DFT results

| compound | symmetry | case | method | remark | result | expt. |
|---|---|---|---|---|---|---|
| Ge$_{3}$In$_{4}$Sr | P4/mmm | - | DFT-PBEsol | - | atomic volume 25.2 Å3/atom | - |
| C$_{12}$F$_{8}$N$_{4}$O$_{2}$ | C2/m | - | DFT-PBEsol | - | m$_{e}$* 5.75 m0 | - |
| Cl$_{6}$CsV | C2/m | - | DFT (r2SCAN) | doubtful | m$_{e}$* 2.53 m0 | - |
| O$_{2}$Sn | Fd$\bar{3}$m | - | DD-r²SCANH | - | calculated lowest direct bandgap 5.099 eV | O2Sn (rutile, P42/mnm): band gap = 3.5 eV |
| C17H10FN3O2 | P-1 | at 4.5 GPa | PET-OMat-S+D3(BJ) (machine-learned potential) | - | atomic volume 8.2 Å3/atom | C17H10FN3O2 (P-1) at ambient pressure: volume = 10.26 Å³/atom (293 K, diffraction) |
| Li3AgCl4 | R3m | - | DFT (r2SCAN) | - | orientationally averaged effective hole mass (harmonic average) 2.759 m0 | - |
| C16H6Cl2N4 | P21/c | at 4 GPa | HSE06+D3(BJ) | - | calculated band-gap energy 1.90 eV | - |
| MgPd$_{4}$Ti | Cmmm | - | SevenNet-0 (machine-learned potential) | doubtful: it relaxed to a cell whose proportions differ from the given one's by over 8%; without LO-TO splitting | highest-frequency Γ mode without LO–TO splitting 249 1/cm | - |
| IrAgCu2Al4 | P3m1 | +0.8% uniaxial strain along [0001] | MACE-MPA-0 (machine-learned potential) | - | atomic volume 15.4 Å3/atom | - |
| HfMn2Cu | P4/mmm | - | hybrid DFT (HSE06) | - | net magnetization 1.54 μB/atom | - |
| CdPbRb$_{2}$Te$_{4}$ | I$\bar{4}$2m | - | BLYP+D3 | - | bulk modulus B 20 GPa | - |
| Ba2Mg4GaSn3 | P-4m2 | - | MS2 | - | formation energy from the elements -0.48 eV per atom | - |
| Ag$_{3}$Pt | Pm$\bar{3}$m | - | DFT-PBEsol | - | lowest zone-centre optic mode frequency (negative when imaginary) 117.8 1/cm | - |
| LuScSi$_{2}$ | Amm2 | - | DFT (r2SCAN) | - | formation energy from the elements -0.87 eV per atom | - |
| Hf$_{2}$N$_{2}$Se | P6$_{3}$/mmc | - | BEEF-vdW | - | bulk modulus B 158 GPa | - |
| Ti5Te8 | C2/m | - | MACE-MPA-0 (machine-learned potential) | - | formation energy from the elements -0.76 eV per atom | - |
| Ge$_{3}$TaTiV | Imm2 | - | rev-vdW-DF2 | - | atomic volume 17.2 Å3/atom | - |
| FeMnPb$_{2}$ | P4/mmm | - | PBEsol+SOC | - | net magnetization 1.57 μB/atom | - |
| Rh2NiCuAl4 | Amm2 | at 20 GPa | r²SCAN+rVV10+SOC | - | near-Fermi-level density of states (DOS, window half-width ≈ 0.2 eV) 0.336 states/eV per atom | - |
| Br$_{6}$KV$_{2}$ | P$\bar{3}$1m | opposite spins on successive (0001) layers | SOGGA | - | net magnetization 0.00 μB/atom | - |
| Hf$_{5}$Sb$_{4}$ | P6$_{3}$/mcm | - | vdW-DF3-opt2 | - | atomic volume 21.5 Å3/atom | - |
| RuTa$_{2}$ | P$\bar{3}$m1 | - | DFT (LDA) | doubtful: it includes the strain energy of another functional's geometry | formation energy from the elements -0.27 eV per atom | - |
| AlIrTaTc | P4$_{2}$/mmc | - | mBEEF | - | near-Fermi-level density of states (DOS, window half-width ≈ 0.2 eV) 0.115 states/eV per atom | - |
| BiMn$_{2}$Na$_{3}$O$_{6}$ | C2 | (001) biaxial strain, ε$_{∥}$ = +2.25%, ε$_{⊥}$ = 0 | mBJ | - | net magnetization 0.00 μB/atom | - |
| B$_{2}$Ge$_{2}$H$_{12}$N$_{2}$ | P2$_{1}$/c | - | GW (G0W0 from PBEsol) | - | calculated lowest direct bandgap 6.168 eV | - |
| Pb$_{4}$SSe$_{4}$Sr | Immm | -2% (100) biaxial strain | DFT (r2SCAN) | - | total energy per atom referenced to zero strain 7.595 meV per atom; average in-plane normal stress (+ tensile, − compressive) -2.101 GPa | - |
| FeCoSn | P3m1 | - | PET-OMat-S (machine-learned potential) | without LO-TO splitting | highest-frequency Γ mode without LO–TO splitting 246 1/cm | - |
| C$_{3}$Ge$_{2}$Si$_{4}$Sn | Imm2 | - | GFN1-xTB (tight binding) | - | near-Fermi-level density of states (DOS, window half-width ≈ 0.2 eV) 0.153 states/eV per atom | - |
| GeO$_{4}$Si | Cm | ordered, space group Cm, 50% unlike pairs | DFT-PBEsol | - | formation energy from the elements -2.27 eV per atom | - |
| C$_{3}$In$_{5}$N | P6$_{3}$mc | - | DFT-PBEsol | - | formation energy from the elements 0.78 eV per atom | - |
| IrO$_{3}$Sr | Imma | - | hybrid DFT (HSE06) | - | calculated band-gap energy 0.00 eV | IrO3Sr (Pnma): band gap = 0 eV (a metal, no gap) |
| L12-ordered Au$_{3}$Cu | - | - | DFT-PBEsol | - | average Fermi velocity 8.284 10⁵ m/s | - |